Computed values

formula & symmetry & case & theory & remark & formation energy per atom [eV atom⁻¹] & experiment \\
\hline
Sc$_{3}$RhRu$_{2}$Ge$_{3}$ & Amm2 & - & r2SCAN & - & -0.92 & - \\
AgCd2AlSe4 & P1 & P1 order with 50% unlike pairs & PBEsol & - & -0.52 & - \\
VS$_{2}$ & Fmm2 & - & LDA & doubtful: it includes the strain energy of another functional's geometry & -1.05 & - \\
monoclinic HfO$_{2}$ & P2$_{1}$/c & - & MACE-MPA-0 (machine-learned potential) & - & -3.73 & formation enthalpy = -1145 kJ/mol, or -3.955 eV/atom (298 K, Barin thermochemical tables) \\